Q: What does r2SCAN+U give for monoclinic Ag₃Co₂F₇ in Cm?
A: The volume is 13.0 Å³/atom.

Task: estimate the optB86b-vdW result for trigonal BF₃ in P3₁21.
Answer: net magnetic moment 0.00 μB/atom

Task: estimate the DFT (r2SCAN) result for monoclinic Nd(OH)₂Cl in P2₁/m.
Answer: formation energy -2.29 eV/atom

Q: What does DFT (r2SCAN) give for trigonal Sr₂TeCl₂ in P-3m1?
A: The density is 3.85 g/cm³, the energy above competing phases is 10 meV/atom and the cohesive energy is 4.21 eV/atom.

Task: estimate the DFT (r2SCAN) result for orthorhombic Tm₂O₃ in Pmn2₁.
Answer: density 9.60 g/cm³
Experimentally, Tm2O3 (Ia-3) has a density of 8.9 g/cm³.

Q: What does DFT (r2SCAN) give for orthorhombic EuNbB₄ in Cmmm?
A: The volume is 11.4 Å³/atom.

Task: estimate the r2SCAN+rVV10 result for rhombohedral K₃Bi₂Br₉ in R32.
Answer: formation energy -1.30 eV/atom

Task: estimate the GW (G0W0@r2SCAN) result for tetragonal KH₄BO₄ in I-4 (start: r²SCAN).
Answer: calculated band gap 9.04 eV

Task: estimate the r2SCAN+U result for monoclinic PdCrCl₆ in C2.
Answer: density 3.19 g/cm³

Task: estimate the DFT (r2SCAN) result for tetragonal Ra₂ZnSi₂O₇ in P-42₁m.
Answer: calculated band gap 4.12 eV

Q: What does r2SCAN+rVV10 give for monoclinic Th₂ZrTe₇ in P2₁/m (no spin)?
A: The calculated band gap is 0.00 eV.

Task: estimate the r2SCAN+rVV10 result for tetragonal TlAlF₄ in I4/mcm.
Answer: density 6.33 g/cm³, energy above competing phases -25 meV/atom and cohesive energy 4.90 eV/atom
Measurements on TlAlF4 (tetragonal, P4/mmm) find a density of 6.09 g/cm³.

Q: What does a learned potential give for trigonal KBe₂H₅ in P321?
A: The height above the crystal of the lowest other structure that a search finds, as a learned potential alone relaxes both is -2 meV per atom.

Q: What does DFT (r2SCAN) give for rhombohedral Rb₂Pt₃Te₄ in R-3m?
A: The net magnetic moment is 0.00 μB/atom.

Q: What does hybrid DFT (HSE06) give for trigonal LaAgCdAs₂ in P3m1?
A: The calculated least direct gap is 1.09 eV.

Q: What does DFT (r2SCAN) give for tetragonal KIn₄ in I4/mmm?
A: The density is 5.53 g/cm³, the cohesive energy is 2.34 eV/atom and the states at Fermi level is 0.25 per eV per atom.

Task: estimate the hybrid DFT (HSE06) result for hexagonal GaTe.
Answer: calculated band gap 0.90 eV
In experiments on GaTe (P63/mmc), the smallest direct gap is 1.45 eV (film, optical transmission).

Q: What does DFT (r2SCAN) give for rhombohedral LiZr₂N₃ in R3m?
A: The volume is 12.4 Å³/atom.

Q: What does hybrid DFT (HSE06) give for trigonal BeSO₄ in P3₁21?
A: The calculated band gap is 9.03 eV.

Task: estimate the DFT-PBE result for orthorhombic DyMg₇ in Pmmn.
Answer: volume 23.9 Å³/atom

Q: What does hybrid DFT (HSE06) give for orthorhombic KNaSe in Pnma?
A: The calculated band gap is 2.99 eV.

Q: What does DFT-PBE give for cubic LiZrNiAl in F-43m?
A: The calculated least direct gap is 0.88 eV.

Q: What does DFT-PBE give for rhombohedral Ba₂NI in R-3m?
A: The volume is 32.3 Å³/atom.

Q: What does DFT (r2SCAN) give for monoclinic LiAl(SO₄)₂ in Cm?
A: The net magnetic moment is 0.00 μB/atom.